First-principles data

We ran DFT-LDA on WTiO4 in No. 65 (+2.4% axial strain in the [100] direction) and found that its V/N is 10.6 Å³/atom.
When GaAlB2N4 in No. 8 (under biaxial strain of +1.2% in the (001) plane) is calculated with DFT (PBEsol), the V/N is 8.4 Å³/atom.
We ran DFT (PBEsol) on Co3Cu2 in P-3m1 (+1.2% uniaxial strain along [0001]) and found that its V/N is 10.8 Å³/atom.
We ran MACE-MPA-0 (machine-learned potential) on CoNi2Cu2 in No. 160 and found that its V/N is 11.3 Å³/atom.
When ScIn2GaN4 in No. 8 (under biaxial strain of -0.5% in the (001) plane) is calculated with SevenNet-0 (machine-learned potential), the V/N is 14.5 Å³/atom.
When β′-AgZn in Pm-3m (+0.75% uniaxial strain along [110]) is calculated with DFT (PBEsol) (remark: doubtful: the k-mesh, or the interpolation on it, may be too coarse), the V/N is 15.1 Å³/atom. In the lab, unstrained AgZn (Pm-3m) shows a volume of 15.72 Å³/atom (diffraction).
When RhAl3 in No. 221 is calculated with PET-MAD-S 1.6 (machine-learned potential), the V/N is 14.0 Å³/atom.
When PtNiSi2 in No. 26 is calculated with PET-OMat-S (machine-learned potential), the V/N is 13.7 Å³/atom.
We ran optB88-vdW on TaReS2Se2 in No. 160 and found that its V/N is 20.1 Å³/atom.
When PtLi in Pm-3m is calculated with DFT (PBEsol), the V/N is 12.5 Å³/atom. Experiment gives PtLi (P-6m2) a volume of 13.62 Å³/atom (diffraction).
We ran PET-OMAD-S (machine-learned potential) on Ag2In2NF in No. 99 (at p = 10 GPa) and found that its V/N is 14.8 Å³/atom.
We ran DFT (PBE) on Cr4GaAlC2 in No. 187 (under biaxial strain of -1% in the (0001) plane) and found that its V/N is 11.0 Å³/atom.
We ran SevenNet-l3i5 (machine-learned potential) on half-Heusler YbPdBi and found that its V/N is 25.9 Å³/atom.
We ran DFT (PBE) on Nd4NiGa18 in No. 139 and found that its V/N is 19.8 Å³/atom.
When LiPtCd2 in No. 225 is calculated with DFT (PBEsol), the V/N is 16.7 Å³/atom.
When Zr3Si3N8 in No. 146 is calculated with PET-OMat-S+D3(BJ) (machine-learned potential), the V/N is 11.7 Å³/atom.
When KBiTi2O6 in Fm-3m (at 2 GPa) is calculated with DFT (PBE), the V/N is 11.9 Å³/atom.
We ran PET-MAD-S 1.6 (machine-learned potential) on InGaAlP3 in P3m1 and found that its V/N is 22.1 Å³/atom.
We ran DFT (PBEsol) on ZrGe3Si2N8 in No. 5 (under biaxial strain of -1.5% in the (001) plane) and found that its V/N is 11.0 Å³/atom.
We ran PET-OMat-S+D3(BJ) (machine-learned potential) on WZ GaAs and found that its V/N is 23.0 Å³/atom. When GaAs (F-43m) is measured, the volume is 22.59 Å³/atom (diffraction).
When Rb3Co2NiF9 in No. 166 is calculated with PBE+U, the V/N is 16.0 Å³/atom.
We ran r2SCAN meta-GGA on BaSrZr2O6 in No. 123 and found that its V/N is 14.6 Å³/atom.
When Sc5Al2N7 in No. 166 is calculated with DFT (PBE), the V/N is 10.7 Å³/atom.
When HfTiO4 in No. 14 is calculated with SevenNet-l3i5+D3(BJ) (machine-learned potential), the V/N is 11.5 Å³/atom.